First-principles data

* Ga3NAs2 (P3m1, #156), (11-20) face, thickness t = 5.6 Å: LDA E_vac − E_CBM 4.67 eV
* SnSiGe2O8 (C2): MACE-MPA-0 (machine-learned potential) compression modulus 16 GPa
* Sn3Si5 (P3m1): LAK (remark: doubtful) density of states within about 0.4 eV of the Fermi energy 0.129 states/eV per atom
* corderoite (Hg3S2Cl2) (I213, #199), Se_Cl, 25% Se substitution: r²SCANh computed widest band gap in the vicinity of the Fermi level 1.314 eV, computed E_gap (HOMO-LUMO) 0.000 eV, net spin magnetic moment per cell 1 Bohr magnetons, largest local spin magnetic moment μ_spin 0.423 Bohr magnetons; vs measured: undoped Hg3S2Cl2 (I213): band gap = 2.56 eV (indirect)
* IrNiCuAl3 (P4mm), (110) surface, 6.3 Å film: BLYP density of states within about 0.2 eV of the Fermi energy 0.540 states/eV per atom
* LiAu3, (111)-cut slab, ~9 Å thick: vdW-DF-C09 (remark: doubtful) density of states within about 0.2 eV of the Fermi energy 0.308 states/eV per atom
* zinc monoselenide, (110) face, thickness t = 5.9 Å: HSE06 E_vac − E_CBM 3.42 eV; vs measured: electron affinity = 4.12 eV ((110) face, photoemission ionisation energy minus band gap)
* GeBi2Se4 (R3m, #160), 2D sheet, number of layers: 1: rev-vdW-DF2 mean nearest-neighbour (NN) spacing 2.834 angstrom, thickness excluding van der Waals radii 10.66 angstrom, unit cell dimension a 4.071 angstrom
* Ni2Cu3 (C2/m, #12), (001) face, thickness t = 4.0 Å: r2SCAN total magnetic moment per atom 0.34 Bohr magnetons per atom
* CuSn4 (Ccce, #68), (110) face, thickness t = 11.1 Å: PBE (remark: doubtful: it includes the strain energy of another functional's geometry) surface energy per unit area 0.40 J/m²
* Ta3Nb2WC6 (P-62m, #189): r2SCAN crystal density 11.99 g/cm³, mean nearest-neighbour (NN) spacing 2.243 angstrom, unit cell dimension a 5.242 angstrom, c lattice constant 5.730 angstrom, avg. distance from Nb to its 6 NNs 2.264 angstrom, avg. distance from W to its 6 NNs 2.226 angstrom
* magnesium monoxide (R-3m, #166), Li_i^×, -2.4% biaxial (111) strain, 32-atom supercell, Mg-rich conditions: r2SCAN (remark: doubtful: it includes the strain energy of another functional's geometry) formation energy 6.20 eV